Computed values

Tb<sub>5</sub>Ni<sub>2</sub>Tl (I4/mcm) was studied in DFT-r2SCAN (remark: 4f moments left out; the magnetic order is undecided), where its largest atomic moment equals 0.02 μB, its magnetisation equals 0.02 T, its size of the spin polarisation at Fermi level equals 4 % and its lead of parallel spins over the best other order equals 3 meV per magnetic atom.
TiCuH (P4/nmm) was studied in DFT-r2SCAN, where its largest atomic moment equals 0.32 μB, its magnetisation equals 0.00 T, its size of the spin polarisation at Fermi level equals 0.0 % and its lead of parallel spins over the best other order equals -7 meV per magnetic atom.
As₂CeCo₂ (I4/mmm, No. 139) was studied in DFT-r2SCAN (remark: the magnetic order is undecided), where its largest atomic moment equals 1.19 μB, its magnetisation equals 0.20 T and its size of the spin polarisation at Fermi level equals 33 %. When it is measured, the saturation moment per atom is 0.2 μB (single crystal, 2 K, magnetization against field).
TaCrSi (Pnma) was studied in DFT-r2SCAN, where its largest atomic moment equals 2.25 μB, its magnetisation equals 0.00 T, its size of the spin polarisation at Fermi level equals 0.0 % and its lead of parallel spins over the best other order equals -126 meV per magnetic atom.